DFT results

We ran hybrid DFT (HSE06) on a neutral missing Ba atom (site 2 of 3) in Ba4Bi2O (P21/m, #11) (28-atom supercell) (remark: doubtful: the cell, or its vacuum, may be too small for this result) and found that its calculated max. energy gap near EF is 1.133 eV and its calculated energy separation between the highest filled and lowest empty states is 1.133 eV.
We ran DD-RSH-CAM on a Li-on-Mg substitution (site 2 of 2) in ordered Mg0.75Zn0.25O (C2/c, #15) (on 1 of 12 sublattice sites) (remark: doubtful: the k-mesh, or the interpolation on it, may be too coarse) and found that its calculated max. energy gap near EF is 5.210 eV, its calculated energy separation between the highest filled and lowest empty states is 0.000 eV, its cell spin magnetic moment is 0.500 Bohr magnetons and its maximum site-projected spin moment is 0.145 Bohr magnetons.
When a Ga-on-Be substitution in orthorhombic BeSiN2 (on 1 of 8 sublattice sites) is calculated with GW (G0W0 from HSE06), the calculated max. energy gap near EF is 3.865 eV and the calculated energy separation between the highest filled and lowest empty states is 1.847 eV.
When a Ru-on-Mo substitution in CuMoO4-III (on 1 of 4 sublattice sites) is calculated with M06-SX (remark: not the ground state; doubtful), the calculated max. energy gap near EF is 2.079 eV, the calculated energy separation between the highest filled and lowest empty states is 2.079 eV, the cell spin magnetic moment is 2 Bohr magnetons and the maximum site-projected spin moment is 1.291 Bohr magnetons.
When NiWO4 (P2/c, #13) is calculated with WC (remark: not the ground state), the calculated max. energy gap near EF is 0.571 eV and the calculated energy separation between the highest filled and lowest empty states is 0.571 eV. In the lab, it shows a band gap of 2.97 eV (wolframite).
We ran DFT-PBEsol on a Te-on-Se substitution (site 2 of 4) in Li2ZnSnSe4 (Pc, #7) (on 1 of 16 sublattice sites) and found that its calculated max. energy gap near EF is 1.475 eV and its calculated energy separation between the highest filled and lowest empty states is 1.475 eV. When undoped Li2ZnSnSe4 (Pc) is measured, the band gap is 2.0 eV (powder, diffuse reflectance).
We ran rev-vdW-DF2 on a S-on-Se substitution in cinnabar-type HgSe (P3221, #154) (on 1 of 12 sublattice sites) and found that its calculated max. energy gap near EF is 0.637 eV and its calculated energy separation between the highest filled and lowest empty states is 0.637 eV. When undoped HgSe (F-43m) is measured, the band gap is 0.0 eV (zero-gap material).
When a Br-on-S substitution in CuBS2 (I-42d, #122) (on 1 of 16 sublattice sites) is calculated with hybrid DFT (HSE06) (remark: doubtful: a hybrid seldom loses a moment, so this one has probably kept a false state from its start), the calculated max. energy gap near EF is 1.635 eV, the calculated energy separation between the highest filled and lowest empty states is 0.000 eV, the cell spin magnetic moment is 0.000 Bohr magnetons and the maximum site-projected spin moment is 0.000 Bohr magnetons. In the lab, CuBS2 (I-42d) shows an optical gap of 3.61 eV (at an unstated temperature, by diffuse reflectance, on a powder).
We ran TASK on rhombohedral perovskite LaAlO3 and found that its calculated max. energy gap near EF is 5.206 eV and its calculated energy separation between the highest filled and lowest empty states is 5.206 eV. Experiment gives it a band gap of 5.6 eV (perovskite).
When a neutral Cr interstitial in CrVP2O8F2 (P-1) (28-atom cell) is calculated with r²SCAN0 (remark: doubtful), the calculated max. energy gap near EF is 1.643 eV.
We ran hybrid DFT (HSE06) on Na3TeF (R-3m) and found that its calculated max. energy gap near EF is 3.214 eV and its calculated energy separation between the highest filled and lowest empty states is 3.214 eV.
We ran DFT (r2SCAN) on Sb substituting for As (site 3 of 3) in Ga8P5As3 (P1) (1 in 6) and found that its calculated max. energy gap near EF is 1.379 eV and its calculated energy separation between the highest filled and lowest empty states is 1.379 eV.
We ran DFT (LDA) on an As-on-Se substitution (4-fold site) in CaY2Se4 (P2/m, #10) (on 1 of 16 sublattice sites) (remark: doubtful) and found that its calculated max. energy gap near EF is 0.423 eV.
We ran DFT (LDA) on paratellurite (TeO2) and found that its calculated max. energy gap near EF is 2.941 eV and its calculated energy separation between the highest filled and lowest empty states is 2.941 eV. Measurements on TeO2 (P41212) find a band gap of 3.69 eV (powder, 295 K, diffuse reflectance).
When Sb2Se2Te (R3m) is calculated with MS1, the calculated max. energy gap near EF is 0.485 eV and the calculated energy separation between the highest filled and lowest empty states is 0.485 eV.
We ran hybrid DFT (HSE06) on a neutral Te vacancy (site 4 of 5) in MgHg3ZnTe5 (Cm) (30-atom cell) and found that its calculated max. energy gap near EF is 0.698 eV and its calculated energy separation between the highest filled and lowest empty states is 0.698 eV.